Simulation summary

| Compound | Symmetry | System | Method | Remark | Result | measured |
|---|---|---|---|---|---|---|
| In2H2O2SeS | Pm | - | r2SCAN meta-GGA | - | unit cell dimension a 6.034 Å; cell length b 3.734 Å; lattice parameter c 6.262 Å; ρ 4.710 g/cm3; mean distance to the closest neighbouring atom 1.630 Å; conventional-cell β 110.5 ° | - |
| cadmium diphosphate | C2/m, #12 | - | MACE-MPA-0 (machine-learned potential) | - | V/N 13.0 Å^3/atom | Cd2P2O7 (P-1): volume = 12.12 Å³/atom (292 K, diffraction) |
| CaGaH5 | F-43m | - | MS2 | - | hole conductivity effective mass (directional harmonic mean) 0.515 m_e | - |
| beryllium monosulfide | P42/mnm, #136 | (001) in-plane biaxial strain of +3% | DFT (PBEsol) | - | lowest Γ-point phonon frequency excluding acoustic modes (imaginary reported as negative) 86.03 1/cm; directionally averaged lattice thermal conductivity κL at 300 K 54.91 W m-1 K-1; lattice thermal conductivity κ⊥ (normal to c) at 300 K 43.65 W m-1 K-1; c-axis lattice thermal conductivity at 300 K 77.44 W m-1 K-1; average lattice thermal conductivity of the isotopically pure crystal at 300 K 57.04 W m-1 K-1 | - |
| K2MgZnSTe2 | Cm | - | PET-OMat-S (machine-learned potential) | without LO-TO splitting | highest-frequency Γ mode without LO–TO splitting 368 1/cm | - |
| SrCu3O4 | Cmmm | - | WC | - | computed electronic band gap 0.00 eV | - |
| ordered Mg0.25Cd0.25Zn0.5S | R3m, #160 | - | r2SCAN meta-GGA | - | hole conductivity effective mass (directional harmonic mean) 0.543 m_e | - |
| Cu2CdGeSTe3 | Cm, #8 | - | BEEF-vdW | - | V/N 27.8 Å^3/atom | - |
| Ti3NbPd2 | P4/mmm | - | HSEsol | - | N(E) within ~0.2 eV of EF 0.831 states/eV per atom | - |
| Ag2CdGeS2Te2 | Fmm2 | - | r²SCAN+SOC | - | V/N 27.4 Å^3/atom | - |
| Rb2HfCl2I4 | C2/m, #12 | ε_[100] = -0.5%, uniaxial | r2SCAN meta-GGA | - | E(ε) − E(0) 0.064 meV per atom; uniaxial stress (tension positive) -0.112 GPa | - |
| gamma′-gallium monoselenide | R-3m, #166 | (0001) in-plane biaxial strain of -4.5% | HSE06+D3 | - | computed electronic band gap 2.41 eV | unstrained GaSe (layered): band gap = 2.05 eV |
| Ca2CuO4 | I4/mmm, #139 | constrained to the Sr2CuO4 lattice | DFT (PBEsol) | without LO-TO splitting | highest-frequency Γ mode without LO–TO splitting 575 1/cm | - |
| NiPt2Cu | Pmmm, #47 | - | rev-vdW-DF2+SOC | - | magnetic moment per atom 0.28 μB/atom | - |
| Re6AlGe | Pm-3, #200 | - | r²SCAN+SOC | - | N(E) within ~0.2 eV of EF 0.742 states/eV per atom | - |
| NSe2O | P-1, #2 | 0.5 GPa | PBEsol+D3(BJ) | - | computed lowest direct band-gap energy E_dir 1.329 eV | - |